{"compound": "DyOCl", "space_group": "P4/nmm", "experimental value": "saturation moment per atom 3.067 μB (tetragonal PbFCl-type, single crystal, in a saturating field, along a, 2 K, magnetometry)", "method": "PBEsol+U", "net spin moment [μB per atom]": 1.7}
{"compound": "ZrPt2Se5Te", "space_group": "Cm", "system": "atomically thin sheet, 1L", "method": "r2SCAN+D3(BJ)", "remark": "doubtful", "E_vac − E_CBM [eV]": 4.5}
{"compound": "HfTi2Al4", "space_group": "I4/mmm", "method": "r2SCAN+SOC", "electronic density of states near the Fermi level (within about 0.2 eV) [states/eV per atom]": 0.670}
{"compound": "Tl2TiCl2Br4", "space_group": "C2/m", "method": "DFT-PBEsol", "direction-averaged hole mass mh (harmonic mean) [m_e]": 0.686}
{"compound": "ScGe2TaO8", "space_group": "I-4m2", "method": "SevenNet-0+D3(BJ) (machine-learned potential)", "Voigt–Reuss–Hill shear modulus [GPa]": 79.59, "Hill-averaged Young's modulus [GPa]": 211.5, "C11 [GPa]": 351.2, "C12 [GPa]": 98.62, "C13 [GPa]": 137.8, "C33 [GPa]": 416.5}
{"compound": "ScFeGe", "space_group": "P4/nmm", "system": "neutral Sc-on-Ge antisite, 24-atom cell, from the pure elements", "method": "DFT (r2SCAN)", "formation energy [eV]": 3.4}
{"compound": "KAuI4", "space_group": "P21/c", "method": "vdW-DF-cx", "computed energy gap [eV]": 0.3}
{"compound": "V3MnGa2C2", "space_group": "P3m1", "method": "vdW-DF-cx", "electronic density of states near the Fermi level (within about 0.4 eV) [states/eV per atom]": 0.605, "degree of spin polarisation around EF [%]": 4.96, "maximum site-projected spin moment [Bohr magnetons]": 2.192}
{"compound": "Na2YInI6", "space_group": "R3", "system": "V_{Na}⁰ (site 1 of 2), supercell of 30 atoms", "method": "hybrid DFT (HSE06)", "average outward movement of the atoms coordinating the defect site [Å]": 0.100, "maximum change in position of a host atom [Å]": 0.379}
{"compound": "Pb5Se3Te2 (010)", "space_group": "Immm", "system": "12.5 Å thick", "method": "hybrid DFT (HSE06)", "computed minimum direct band gap [eV]": 1.333}
{"compound": "Sc2TiZn3", "space_group": "P4/mmm", "method": "SOGGA", "computed energy gap [eV]": 0.0}
{"compound": "LiYB4H16", "space_group": "P-42m", "system": "V_{B}⁰, supercell of 44 atoms", "method": "r2SCAN+D3(BJ)", "average outward movement of the atoms coordinating the defect site [Å]": -0.477, "maximum change in position of a host atom [Å]": 1.506}
{"compound": "TaSn2S4Se2", "space_group": "C2/m", "system": "atomically thin sheet, N = 2 layers", "method": "DFT (LDA)", "work function [eV]": 5.6}
{"compound": "BaAuGa2", "system": "(001) slab, thickness ≈ 14 Å, indices referred to the ordered cell, Al substituted for the outermost Ga", "method": "hybrid DFT (HSE06)", "electronic density of states near the Fermi level (within about 0.2 eV) [states/eV per atom]": 0.459}
{"compound": "CaMgAuAl", "space_group": "C2/m", "system": "(001) surface, 7.6 Å film", "method": "DFT-PBEsol", "electronic density of states near the Fermi level (within about 0.2 eV) [states/eV per atom]": 0.553}
{"compound": "Ru2Co2CuAl5", "space_group": "P4/mmm", "system": "(101) surface, 11.6 Å film", "method": "hybrid DFT (HSE06)", "computed energy gap [eV]": 0.0}